Computed values

formula, space group, case, theory, remark, result, expt.
tetragonal NaNbO3, P4/mbm, -1% biaxial strain in the (100) plane, GGA-PBEsol, -, unit cell dimension c 3.914 angstrom; density 4.656 g/cm3; average distance from each atom to its closest neighbor 2.068 angstrom; smallest first-neighbour distance of niobium 1.957 angstrom; distance from Nb to its farthest first-shell neighbor 1.978 angstrom; strain perpendicular to the (100) plane 0.597 %, "unstrained NaNbO3 (natroniobite): density = 4.4 g/cm³ (natural mineral, specific gravity); unstrained NaNbO3 (phase II, tetragonal, P4/mbm): a = 5.564, c = 3.943 Å (873 K)"
tetragonal Al2AgCuCl8, P-4, -, GGA-PBEsol, -, formation energy -1.2 eV per atom, -
orthorhombic ordered Hf0.25Ti0.75Si2, Imm2, +4.5% [001]/[010] shear strain, GGA-PBE, -, average distance from each atom to its closest neighbor 2.501 angstrom; smallest first-neighbour distance of hafnium 2.648 angstrom; distance from Hf to its farthest first-shell neighbor 2.902 angstrom, -
hexagonal PdNiSi, P-62m, -, GGA-PBE, -, mean atomic volume 13 Å^3/atom, -
orthorhombic ordered SnZr0.5Ti0.5O3, Amm2, -, HSE, -, theoretical minimum direct band gap 2.737 eV, -
EuSnN2, P3m1, -2% biaxial strain in the (10-10) plane, MACE-MPA-0 (machine-learned potential), -, mean atomic volume 18 Å^3/atom, -
tetragonal HfCd, P4/nmm, constrained to the TiCd lattice, GGA-PBE, -, product of resistivity and electron mean free path in the ab plane 11.32 10⁻¹⁶ Ω m²; c-axis resistivity scaling figure of merit (ρ_0λ) 20.15 10⁻¹⁶ Ω m², -
AgP2BiSe6, -, two-dimensional structure, HSE06@PBE, doubtful, ionisation energy 6.4 eV, -
Hf3ZrS5Se3, Pm, +1.5% uniaxial strain along [100], PBE+D3(BJ), -, unit cell dimension a 6.411 angstrom; lattice constant b 3.642 angstrom; unit cell dimension c 11.73 angstrom; density 6.208 g/cm3; average distance from each atom to its closest neighbor 2.572 angstrom; smallest first-neighbour distance of zirconium 2.550 angstrom, -
trigonal HgAl2SiO6, P-3m1, -, LDA, doubtful: it includes the strain energy of another functional's geometry, formation energy -2.3 eV per atom, -
TiN, -, -, RPBE, -, density of states within about 0.2 eV of the Fermi energy 0.437 states/eV per atom; mean magnitude of the group velocity on the Fermi surface 6.886 10⁵ m/s, -
SnBiSbSe4, -, two-dimensional structure, GGA-PBE, -, average distance from each atom to its closest neighbor 2.912 angstrom; vertical distance between the top and bottom atoms 10.50 angstrom; unit cell dimension a 4.165 angstrom; mean distance between the Se site and its first-shell neighbors 2.977 angstrom, -
trigonal Se, -, -, LDA, -, elastic tensor component C33 116.4 GPa; elastic tensor component C44 49.35 GPa; Poisson's ratio (Voigt–Reuss–Hill average) 0.226; polycrystalline longitudinal sound velocity 3.605 km/s; polycrystalline shear wave velocity 2.146 km/s; Debye temperature Θ_D from the average sound velocity 248.4 K, "C33 = 74.1 GPa, C44 = 14.9 GPa (hexagonal, single crystal, 300 K), Poisson's ratio = 0.27 (trigonal, isotropic value calculated from elastic data), longitudinal speed of sound = 3350 m/s (293 K), Debye temperature = 150 K (hexagonal, low-temperature value); Se (amorphous): transverse speed of sound = 0.96 km/s (290 K)"
trigonal Cd5HgS5Se, P31m, -, PBEsol+D3, -, mean atomic volume 25 Å^3/atom, -
orthorhombic PbV2O6, Pnma, +2.4% [001]/[010] shear strain, HSE, -, theoretical minimum direct band gap 3.257 eV, unstrained PbV2O6 (Pnma): band gap = 2.6 eV
tetragonal Co3Pt2Si10, I4/mmm, -1% biaxial strain parallel to (100), GGA-PBEsol, -, mean atomic volume 14 Å^3/atom, -
α-NbPd3, -, +1.6% biaxial strain parallel to (100), AM05, -, density of states within about 0.2 eV of the Fermi energy 0.474 states/eV per atom; mean magnitude of the group velocity on the Fermi surface 4.515 10⁵ m/s, -
tetragonal MnHg3, P4/mmm, -, GGA-PBEsol, -, density of states within about 0.4 eV of the Fermi energy 0.485 states/eV per atom; largest on-site spin moment 3.844 Bohr magnetons, -
Ga5InN6, P3m1, -, GGA-PBEsol, -, mean atomic volume 12 Å^3/atom, -
wurtzite AlN, P63mc, +0.75% biaxial strain in the (0001) plane, r²SCAN, -, strain perpendicular to the (0001) plane -0.417 %, -
tetragonal NiAg3, P4/mmm, -0.5% uniaxial strain parallel to [110], EAM (force field), -, lowest Γ-point phonon frequency excluding acoustic modes (imaginary reported as negative) 83.12 cm⁻¹, -
dhcp Al, P6_3/mmc, +2% biaxial strain parallel to (0001), CHGNet 0.3.0 (machine-learned potential), -, elastic strain energy 1.349 meV/atom; average in-plane stress (tensile positive) 0.686 GPa, -
cubic CaHF, F-43m, -, GGA-PBEsol, without LO-TO splitting, highest Γ-point phonon frequency 899 cm⁻¹, -
LiAg3, Pm-3m, -, PET-MAD-S 1.6 (machine-learned potential), -, lowest Γ-point phonon frequency excluding acoustic modes (imaginary reported as negative) 81.29 cm⁻¹, -